1. Al2Ir2FeMnTa2 in P-4m2: MS0 density of states within about 0.2 eV of the Fermi level 0.170 states/eV per atom, spin polarisation near the Fermi level 89.45 %, largest spin moment on one atom 1.321 μB
2. GaRhZr4 in P4/mcc: PET-OMat-S (machine-learned potential) elastic constant C44 35.65 GPa, Poisson's ratio (Hill average) 0.381, longitudinal speed of sound in a polycrystal 4.423 km/s, transverse speed of sound in a polycrystal 1.939 km/s, elastic Debye temperature 239.0 K
3. γ-molybdenum monocarbide: OFR2 formation energy -0.26 eV per atom; vs measured: formation enthalpy -8.4 kJ/mol, or -0.0435 eV/atom (simple hexagonal, 298 K)
4. Mn2Ta2CSi2 in I4/mmm: PBEsol+SOC magnetic moment 0.19 μB per atom
5. GaCoFe in I4mm: r2SCAN (remark: doubtful) formation energy -0.12 eV per atom
6. TaAlSn2O6 in R-3: mBJ calculated smallest direct gap 3.242 eV
7. MoTlOCl4 in C2: PBEsol+DMFT largest lasting moment of a d shell in the paramagnet 0.895 μB, largest instantaneous moment of a d shell 1.715 μB
8. RePd5 in Cmmm, +1.2% biaxial strain in the (001) plane: PBEsol density of states within about 0.2 eV of the Fermi level 0.913 states/eV per atom, energy relative to the unstrained cell 3.866 meV/atom, mean in-plane stress, positive in tension 3.439 GPa
9. RuCuAl4 in P4/mmm, +1.5% biaxial strain in the (001) plane: r2SCAN lattice constant a 4.174 Å, lattice constant c 5.696 Å, density 4.559 g/cm³, mean distance to the nearest neighbour 2.522 Å, shortest distance from Al to its first shell of neighbours 2.520 Å, longest distance from Al to its first shell of neighbours 2.533 Å
10. CoMnVGe in P4mm: PBEsol lowest optical phonon at the zone centre (negative if imaginary) 166.0 cm⁻¹
11. delta-tungsten mononitride in P-6m2, uniaxial strain ∥ [0001]: +1.5%: r2SCAN volume 10.2 Å³ per atom; vs measured: unstrained WN (P-6m2): volume 10.23 Å³/atom (diffraction)
12. double perovskite CoFeLa2O6 in R-3, uniaxial strain ∥ [0001]: -2.25%: r2SCAN mean transverse strain 0.633 %
13. double perovskite strontium yttrium tantalate, at a pressure of 4 GPa: r2SCAN (remark: doubtful) hole mass (harmonic mean over directions) 3.595 m_e
14. AlCuZr in Imma, uniaxial strain ∥ [010]: +3%: PBEsol density of states within about 0.2 eV of the Fermi level 1.141 states/eV per atom, energy relative to the unstrained cell 8.763 meV/atom, uniaxial stress, positive in tension 5.753 GPa
15. RuTiO3 in R3c: ωB97X calculated band gap 5.91 eV
16. W2Ta in Fd-3m: r2SCAN Poisson's ratio (Hill average) 0.345, longitudinal speed of sound in a polycrystal 4.734 km/s, transverse speed of sound in a polycrystal 2.301 km/s, elastic Debye temperature 297.8 K
17. ZrRuCoSi2 in F222: PET-OMat-S (machine-learned potential) lowest optical phonon at the zone centre (negative if imaginary) 98.28 cm⁻¹
18. Al8Cu4Np in I4/mmm, +4.5% (001) biaxial strain: r2SCAN calculated band gap 0.00 eV
19. Cs3BiAs6Se12 in P-3: MS1 electron effective mass 0.41 electron masses
20. dicobalt phosphide (Co2P) in Fm-3m: RPA@PBEsol (remark: doubtful: it includes the strain energy of another functional's geometry) formation energy -0.39 eV per atom; vs measured: Co2P (rhomb, Pnma): formation enthalpy -187.4 kJ/mol, or -0.6474 eV/atom (298 K)
21. cubic rubidium manganese trichloride: MS1 formation energy -1.69 eV per atom; vs measured: RbMnCl3 (hexagonal, hexagonal BaTiO3 type, P63/mmc): formation enthalpy -224.7 kcal/mol (298 K, solution calorimetry)
22. Ni4Al5 in I4/mmm: r2SCAN density of states within about 0.2 eV of the Fermi level 0.371 states/eV per atom
23. Cu5Ag in P-3m1: r2SCAN density of states within about 0.2 eV of the Fermi level 0.281 states/eV per atom
24. SnW3Nb2 in Cmmm: PBEsol volume 16.9 Å³ per atom